According to DFT-r2SCAN, ZrNF [P21/c] has a total magnetic moment per atom of 0.0 μ_B/atom. According to r2SCAN with the coupling to phonons, lithium aluminum boride (LiAlB4) [P6/mmm] (spin-orbit: if heavy) has a r2SCAN electronic specific heat coefficient γ, including any spin-orbit correction of 4.68 mJ/(mol K²). At the DFT-r2SCAN level, CuAuTe [Pnma] shows a theoretical density of 10.29 g/cm3, an E_compound − E_competing phases of 121 meV/atom, a cohesive energy of 3.16 eV atom⁻¹ and a DOS at the Fermi level of 0.13 per eV per atom. At the DFT-r2SCAN level, Zr2TiCu3 [P63/mmc] shows a shear modulus of 54 GPa and a Young's modulus of elasticity of 143 GPa. At the r2SCAN+rVV10, without spin-orbit coupling, over all directions level, ZnO [P4/nmm] shows a me* of 0.23 m0. In the lab, ZnO (wurtzite, P63mc) shows an electron mass of 0.24 m_e. According to DFT-r2SCAN, platinum tungsten oxide (Pt3WO6) [R-3] has a shear modulus of 98 GPa and a Young's modulus of elasticity of 258 GPa. According to r2SCAN+rVV10, the (11-20) surface of Ba2SnSbN [R3m] has a specific surface energy of 0.7 J/m². At the r2SCAN, from the Fermi surface level, beta′-NbRu shows a mean free-carrier plasma frequency ωpl of 6.58 eV. At the GW (G₀W₀@r2SCAN) level, LiBO2 [Pna21] shows a computed bandgap of 11.6 eV. When LiBO2 (P21/c) is measured, the optical gap is 7.56 eV (vacuum-UV transmission cutoff). At the strained cells' stresses (r2SCAN+rVV10) level, gold aluminum tin telluride (AuAlSnTe4) [C2] shows a longitudinal elastic modulus (AMSET input) of 32 GPa. According to HSE06+D3, Li2Be4CN2 [P-3m1] has an E_f of -0.8 eV atom⁻¹. At the Boltzmann equation in r2SCAN level, monoclinic LaTaO4 shows a fractional contribution of intermode tunnelling to κph at room temperature from the phonon Boltzmann equation in r2SCAN of 19.91 %, a max/min LTC anisotropy at room temperature (DFT-r2SCAN + BTE) of 2.40, a κ_lat along the lowest-conductivity axis (T = 300 K, r²SCAN) of 1.70 W/m-K, a r2SCAN BTE mode-averaged phonon linewidth normalized by frequency at room temperature of 2.78 % and an isotropic average of the lattice thermal conductivity tensor at room temperature (Boltzmann transport, r2SCAN meta-GGA) of 2.79 W/m-K. According to DFT-r2SCAN, calcium yttrium nitride (Ca2YN2) [R-3m] has a shear modulus of 21 GPa and a Young's modulus of elasticity of 56 GPa. At the PBEsol, with HSE06's band energies level, Ga4Si2As2TeSe3 [P3m1] (carriers: holes) shows a percentage of hole resistivity due to acoustic phonon scattering (rounded to the nearest 5%) of 15 % and a density of states effective mass m*d of holes from HSE06 bands of 0.46 m0. According to r2SCAN+rVV10, ScNb4Te4 [I4/m] has a shear modulus of 56 GPa and a Young's modulus of elasticity of 141 GPa. At the r2SCAN+U level, BeNiAs2O7 [P1] shows an E_f of -1.6 eV atom⁻¹. At the DFT-r2SCAN level, Y5SiS4 [I4/m] shows a computed bandgap of 0.0 eV. According to r2SCAN, on the structure from HSEsol, of the electrons alone, at long wavelengths, Zr5Pt2Au3In3Sn2 [Imm2] has an index of refraction computed with r²SCAN of 4.233 and an optical birefringence from the r2SCAN functional of 0.018. According to r2SCAN+rVV10, the (100) face of rubidium palladium phosphide (Rb2PdP2) [Cmcm] (remark: perhaps lowered by a distortion) has a specific surface energy of 0.5 J/m². According to DFT-HSE06, copper palladium oxide (CuPd3O4) [Cmmm] has a computed bandgap of 1.2 eV. At the DFT-r2SCAN level, MgSi4C4 [R-3m] shows a compression modulus of 190 GPa. According to DFT-r2SCAN, terbium nickel carbide (TbNiC2) [Amm2] has a shear modulus of 105 GPa and a Young's modulus of elasticity of 262 GPa. At the DFT-r2SCAN level, the (213) face of CoNiBe2 intermetallic [I4/mmm] (no spin) shows a specific surface energy of 3.3 J/m². According to r2SCAN+rVV10, magnesium oxide (MgO) [Fm-3m] has an E_f of -3.1 eV atom⁻¹. In the lab, it shows a formation enthalpy of -143.84 kcal/mol (fcc, 298 K). At the DFT-PBEsol level, the (110) face of yttrium aluminum silicide (Y3AlSi5) [I41md] shows a vacuum work function of 4.0 eV. At the DFT-r2SCAN level, gallium aluminum oxide (GaAlO3) [Pna21] shows a maximum directional lattice thermal conductivity at room temperature from the Boltzmann transport equation with r2SCAN of 4.85 W/m-K. According to G₀W₀@r2SCAN, ordered Hf0.5Zr0.5O2 [Pmma] (start: r²SCAN, carriers: holes) has a G₀W₀ quasiparticle hole mass in the direction of smallest mass of 1.83 m0 and a mh* (G0W0, heaviest direction) of 2.37 m0. At the DFT-r2SCAN level, the (010) surface of Sr3In4Ga2As6 [C2/c] shows a specific surface energy of 0.7 J/m². According to DFT-r2SCAN, Li2Ni9Ga6Ge2 [R-3m] has an electrical resistivity due to phonon scattering at room temperature along the least resistive direction of 6.44 μΩ·cm, a ratio of the largest to the smallest principal resistivity of 5.66, a r2SCAN electron-phonon resistivity at 77 K in the Ziman approximation of 2.10 μΩ·cm, a phonon-limited temperature coefficient of resistivity α (r2SCAN, 300 K) of 0.367 % per K, a Drude mean free time of electrons at room temperature from the r2SCAN functional of 16.8 fs and a plasma energy ħω_p (r2SCAN) of 4.51 eV. At the G₀W₀@r2SCAN level, Cu3Sn4 [R-3m] (start: r²SCAN) shows an inelastic lifetime τ of 2 eV electrons in the G0W0 approximation of 12.8 fs, an inelastic mean free path (IMFP) of 2 eV electrons from G₀W₀ of 15.2 nm, an inelastic lifetime τ of 2 eV holes in the G0W0 approximation of 17.3 fs, a hole λ_inel (2 eV, G₀W₀) of 13.0 nm and an inelastic mean free path (IMFP) of 5 eV electrons from G₀W₀ of 2.6 nm. At the a photodiode's simulation (drift-diffusion, with HSE06's gap and AMSET on r2SCAN's bands) level, HoHCl2 [P63/mmc] shows a photodetector bandwidth of 0.76 GHz, a bandwidth-efficiency product (BEP) of 0.76 GHz, a saturation photocurrent density of 47.2 A/cm² and a QE at 193 nm of 100 %. According to DFT-r2SCAN, copper gold hydride (CuAu3H) [P4/nmm] has an E_f of 0.1 eV atom⁻¹.